| Compound | Space group | System | Functional | Remark | Result | expt. |
|---|---|---|---|---|---|---|
| CoNiSi4 | P4/mmm | -3.6% biaxial strain in the (001) plane | revPBE | - | V/N 12.8 Å³ per atom | - |
| In2GaAl2Sb5 | R3m | -0.5% uniaxial strain along [1-100] | PBE+D3 | - | E_strain 0.015 meV/atom; stress along the uniaxial loading direction (positive for tension) -0.296 GPa | - |
| HgTe2Zn | P3m1 | on the lattice of CdZnTe2 | PBEsol | - | mean NN distance 2.680 angstrom; mean Hg-site bond distance (CN = 4) 2.785 angstrom | - |
| AlCoNiPt | Pmmm | -1% uniaxial strain along [001] | LDA | - | DOS near EF (about ±0.2 eV) 1.099 states/eV per atom; Fermi velocity averaged over the Fermi surface 2.386 10⁵ m/s; spin polarization near the Fermi level -42.41 %; max. atomic spin moment ms 1.075 μB | - |
| HfO8Ti3 | C2/m | +3.6% shear strain between [001] and [010] | PBE | doubtful | conduction-band effective mass 0.97 m_0 | - |
| MgZn2O3 | P3m1 | -1.5% biaxial strain in the (10-10) plane | HSE06@PBE | - | calculated band-gap energy 3.00 eV | MgZn2O3 (alloy, P63mc): band gap = 3.99 eV (film, optical transmission) |
| Hg2CrGe2 | Imm2 | - | PBEsol | - | magnetic moment 0.76 μ_B/atom | - |
| γ-N4Si3 | - | - | SevenNet-0 (machine-learned potential) | - | V/N 8.4 Å³ per atom | N4Si3 (P63/m): volume = 10.39 Å³/atom (150 K, diffraction) |